4Hb-TaSe2 (space group P63/mmc) / r²SCAN+D3(BJ) / cell parameter a 3.466 angstrom / lattice parameter c 25.18 angstrom [measured: a = 3.46, c = 25.18 Å (4H(b))]
Ta2AlC MAX phase, lead substituting for tantalum (PbTa), site fraction 1/16 / r2SCAN meta-GGA / cell parameter a 3.089 angstrom / lattice parameter c 14.17 angstrom / average nearest-neighbor distance at the 3-coordinate dopant site 2.690 angstrom / volumetric strain based on volume per atom 2.475 %
Mg2ScZn (space group P4mm), aluminum substituting for zinc (AlZn), site fraction 1/8 / r2SCAN meta-GGA / cell parameter a 3.164 angstrom / lattice parameter c 8.179 angstrom / average nearest-neighbor distance at the 12-coordinate dopant site 2.967 angstrom / volumetric strain based on volume per atom 0.413 %
Sr2Pd4PSb3 (space group P-4m2), cadmium substituting for antimony (CdSb) (4-fold site), site fraction 1/12 / r2SCAN meta-GGA / cell parameter a 4.607 angstrom / lattice parameter c 10.46 angstrom / average nearest-neighbor distance at the 4-coordinate dopant site 2.614 angstrom / volumetric strain based on volume per atom -0.280 %
RbAcIn2Br6 (space group R3), thallium substituting for indium (TlIn) (site 1 of 2), site fraction 1/6 / r2SCAN meta-GGA / cell parameter a 8.420 angstrom / lattice parameter c 20.88 angstrom / average nearest-neighbor distance at the 6-coordinate dopant site 3.343 angstrom / volumetric strain based on volume per atom 0.031 %
YAuSi (space group P6_3mc) / r2SCAN meta-GGA / cell parameter a 4.254 angstrom / lattice parameter c 7.908 angstrom / volumetric mass density 8.414 g/cm3 / average nearest-neighbor distance 2.677 angstrom / smallest interatomic separation 2.458 angstrom [measured: a = 4.288 Å (single crystal, single-crystal diffractometry)]
Cu2HgGeS3Se (space group Cm), indium substituting for mercury (InHg), site fraction 1/4 / r2SCAN meta-GGA / cell parameter a 7.924 angstrom / b-axis length 7.936 angstrom / lattice parameter c 6.602 angstrom / average nearest-neighbor distance at the 4-coordinate dopant site 2.569 angstrom / volumetric strain based on volume per atom 0.863 %
A15 Nb3Ge, platinum substituting for germanium (PtGe), site fraction 1/8 / r2SCAN meta-GGA / cell parameter a 5.147 angstrom / average nearest-neighbor distance at the 12-coordinate dopant site 2.903 angstrom / volumetric strain based on volume per atom 0.159 %
Ti3NiS6 (space group R-3) / r2SCAN meta-GGA / cell parameter a 5.882 angstrom / lattice parameter c 16.94 angstrom / volumetric mass density 3.873 g/cm3 / average nearest-neighbor distance 2.388 angstrom / smallest interatomic separation 2.376 angstrom [measured: a = 5.88, c = 16.98 Å (diffraction)]
FeSi-type RuSi, bromine substituting for ruthenium (BrRu), site fraction 1/16 / r2SCAN meta-GGA / cell parameter a 4.731 angstrom / average nearest-neighbor distance at the 13-coordinate dopant site 2.825 angstrom / volumetric strain based on volume per atom 1.656 %
In4Ga3As7 (space group Cm), Pb substituting for In (site 3 of 4), 1 in 12 / r2SCAN meta-GGA / cell parameter a 18.29 angstrom / b-axis length 4.196 angstrom / lattice parameter c 10.31 angstrom / average nearest-neighbor distance at the 4-coordinate dopant site 2.753 angstrom / volumetric strain based on volume per atom 1.354 %
La2Mo2O7 (space group I4_1/amd), chlorine substituting for oxygen (ClO) (next to 2 Mo), site fraction 1/28 / r2SCAN meta-GGA / cell parameter a 7.546 angstrom / lattice parameter c 10.76 angstrom / average nearest-neighbor distance at the 2-coordinate dopant site 2.394 angstrom / volumetric strain based on volume per atom 3.034 %
Mg2ScNbO6 (space group R3), sulfur substituting for oxygen (SO) (site 1 of 2), site fraction 1/24 / HSE06 hybrid DFT / cell parameter a 5.250 angstrom / lattice parameter c 14.21 angstrom / average nearest-neighbor distance at the 4-coordinate dopant site 2.360 angstrom / volumetric strain based on volume per atom 3.417 %
IrO2 (space group Pa-3), bromine substituting for oxygen (BrO), 6.25% Br-doped / r2SCAN meta-GGA / cell parameter a 4.981 angstrom / average nearest-neighbor distance at the 3-coordinate dopant site 2.232 angstrom / volumetric strain based on volume per atom 6.172 %
Au5Al2 (space group P-1), Zn substituting for Al, 1 in 8 / DFT (PBEsol) / cell parameter a 5.833 angstrom / b-axis length 6.614 angstrom / lattice parameter c 7.347 angstrom / average nearest-neighbor distance at the 9-coordinate dopant site 2.713 angstrom / volumetric strain based on volume per atom -0.483 %
Na2GeS3 (space group P21/c), Ga substituting for Ge, 12.5% Ga / r2SCAN meta-GGA / cell parameter a 6.924 angstrom / b-axis length 15.27 angstrom / lattice parameter c 5.823 angstrom / average nearest-neighbor distance at the 4-coordinate dopant site 2.272 angstrom / volumetric strain based on volume per atom -0.007 %
Mn4Co5Ga (space group P4/mmm) / r2SCAN meta-GGA / cell parameter a 2.849 angstrom / lattice parameter c 14.22 angstrom
Hf5ZrCo4 (space group P4/mmm), nickel substituting for cobalt (NiCo) (14-fold site), site fraction 1/16 / DFT (PBEsol) / cell parameter a 3.140 angstrom / lattice parameter c 16.62 angstrom / average nearest-neighbor distance at the 14-coordinate dopant site 2.886 angstrom / volumetric strain based on volume per atom 0.074 %
orthorhombic SiS2, iron substituting for silicon (FeSi), site fraction 1/16 / r²SCAN+rVV10 / cell parameter a 5.421 angstrom / b-axis length 9.734 angstrom / lattice parameter c 5.532 angstrom / average nearest-neighbor distance at the 4-coordinate dopant site 2.199 angstrom / volumetric strain based on volume per atom -0.007 %
Ta4Pt5Ge5 (space group P1), bismuth substituting for germanium (BiGe) (9-fold site), site fraction 1/10 / r2SCAN meta-GGA / cell parameter a 6.103 angstrom / b-axis length 7.375 angstrom / lattice parameter c 7.341 angstrom / average nearest-neighbor distance at the 9-coordinate dopant site 2.965 angstrom / volumetric strain based on volume per atom 1.936 %
FeCoAl2 (space group P4/mmm), mercury substituting for aluminum (HgAl), +2.25% equibiaxial strain parallel to (001), Hg doping level 5% / DFT (PBEsol) / cell parameter a 2.894 angstrom / lattice parameter c 5.625 angstrom / average nearest-neighbor distance at the 14-coordinate dopant site 2.699 angstrom / volumetric strain based on volume per atom 0.881 %
PtIn2 (space group Fm-3m), vanadium substituting for platinum, site fraction 1/8 / r2SCAN meta-GGA / cell parameter a 6.432 angstrom / average nearest-neighbor distance at the 8-coordinate dopant site 2.821 angstrom / volumetric strain based on volume per atom 1.300 %
BaPt2As2 (space group I4/mmm) / r2SCAN meta-GGA / cell parameter a 4.539 angstrom / lattice parameter c 20.41 angstrom / volumetric mass density 10.70 g/cm3 / average nearest-neighbor distance 2.739 angstrom / smallest interatomic separation 2.524 angstrom
Fe2Co3Pt2 (space group C2/m) / DFT (PBEsol) / cell parameter a 8.139 angstrom / b-axis length 3.653 angstrom / lattice parameter c 5.797 angstrom / volumetric mass density 13.23 g/cm3 / average nearest-neighbor distance 2.507 angstrom / β angle of the conventional unit cell 98.83 °